First-principles data

- BaPbSe2 [No. 227], point defect K_Ba: the study of a defect (r²SCAN, along one configuration coordinate) room-temperature linewidth of the acceptor emission band 0.37 eV, HR factor of the defect 31.3
- pyrochlore Y2Ge2O7 [Fd-3m], (331) surface: r2SCAN (remark: may be polar) specific surface energy 1.62 J/m²
- K3BiO [No. 8], (31-1) surface: r²SCAN+rVV10 (remark: may be polar) specific surface energy 0.34 J/m²
- Hf3Ti3C4Bi2 [P3m1]: r2SCAN calculated density 10.51 g/cm³, cohesive energy 6.47 eV per atom, total DOS at the Fermi energy 0.40 per eV per atom
- CaBiZnO2(AsO4) [No. 62]: HSE06 calculated smallest direct band-gap energy E_g,dir 4.59 eV
- orthorhombic LaInO3 [Pnma]: HSEsol average volume per atom 13.7 Å3/atom [observed: volume 13.97 Å³/atom (295 K, diffraction)]
- wurtzite-derived zinc silicon nitride, (210) surface: r²SCAN+rVV10 (remark: may be polar) specific surface energy 2.56 J/m²
- PbBi2V2MoO12 [P-4]: r2SCAN calculated density 6.85 g/cm³, energy above the convex hull of competing phases 53 meV/atom, cohesive energy 5.15 eV per atom
- CsAlSi4Te10 [No. 82]: HSE06 calculated electronic band gap 2.35 eV
- CuBS2 [No. 122], (110) surface, against: water: band alignment (HSE06, as a correction to r²SCAN+rVV10) band-edge margin for hydrogen production at pH 7 with the HSE06 hybrid functional 0.87 eV, VBM offset below the O₂/H₂O redox level at pH 7 (HSE06) 0.64 eV, HSE06 limiting driving force for water splitting at pH 7 on the most stable surface 0.64 eV
- lithium niobate-type magnesium metatitanate: r²SCAN+U K_0 178 GPa [observed: MgTiO3 (R-3): bulk modulus 161 GPa (single crystal, high-pressure single-crystal X-ray diffraction)]
- orthorhombic-I hafnium dioxide: r2SCAN shear modulus μ 124 GPa, modulus of elasticity in tension 317 GPa [observed: HfO2 (P21/c): shear modulus 109.2 GPa (powder, sonic resonance at room temperature); HfO2 (monoclinic, P21/c): Young's modulus 246 GPa (ceramic, 298 K)]
- NbBe3 [No. 194]: r2SCAN calculated density 4.70 g/cm³, energy above the convex hull of competing phases 86 meV/atom, cohesive energy 4.63 eV per atom, total DOS at the Fermi energy 0.25 per eV per atom [observed: NbBe3 (R-3m): density 4.726 g/cm³ (X-ray density)]
- Ge2SiSe4Br4 [No. 17]: HSE06 calculated electronic band gap 2.78 eV
- Na3TlCl4 [No. 221]: r²SCAN+rVV10 formation energy -1.82 eV per atom
- Ga2Al5IrO12 [No. 146], (0001) surface: r2SCAN specific surface energy 1.29 J/m²
- K3V(O2)4 [I-42m]: r2SCAN K_0 40 GPa
- (NO2)IrF6 [Cmmm], (010) surface: r2SCAN (remark: on (010), nearest to F and N) kinetic barrier to dissociative adsorption of H2 gas with the r2SCAN meta-GGA 1.07 eV, E_TS for H2 dissociation in r2SCAN 1.07 eV
- AgBe2AlO4 [No. 164]: HSE06 calculated electronic band gap 3.46 eV
- TiOsCl6 [No. 43]: r²SCAN+U average volume per atom 22.0 Å3/atom
- Y12RuTa3O28 [P2]: r2SCAN calculated density 6.17 g/cm³, energy above the convex hull of competing phases 0 meV/atom, cohesive energy 7.17 eV per atom
- BaSrSn [No. 62]: HSE06 calculated smallest direct band-gap energy E_g,dir 0.43 eV, calculated SOC-corrected band gap 0.42 eV
- Hg2Mo3Br8 [No. 2]: r²SCAN+rVV10 K_0 17 GPa
- AgIn23Sb8S48 [Pm], (011) surface: r2SCAN specific surface energy 0.29 J/m²
- Ba2Al2Si2O8Te [R-3]: HSE06 calculated electronic band gap 3.90 eV
- Li3YPt2In2 [No. 160]: PBEsol formation energy -0.66 eV per atom
- Cs3K3Mg5F16 [No. 107]: r²SCAN+rVV10 elongation ratio of the Wulff shape 1
- Ca15Pd(O2)16 [No. 139]: r2SCAN maximum atomic magnetic moment μ_max 1.04 μB, μ_0M 0.00 T, lowest energy among non-FM spin configurations, referenced to FM -1 meV per magnetic atom
- beryllium chromate [No. 152]: HSE06 calculated electronic band gap 3.96 eV
- ZrIr2Pd2 [No. 65]: r2SCAN calculated electronic band gap 0.00 eV
- Sc3CSb [No. 221], (110) surface: r²SCAN+rVV10 specific surface energy 1.61 J/m²
- Zr3Si2 [No. 186], spin polarization neglected: r2SCAN calculated density 5.74 g/cm³, cohesive energy 6.14 eV per atom, total DOS at the Fermi energy 0.524 per eV per atom [observed: Zr3Si2 (tetragonal, P4/mbm): density 5.9 g/cm³ (theoretical density)]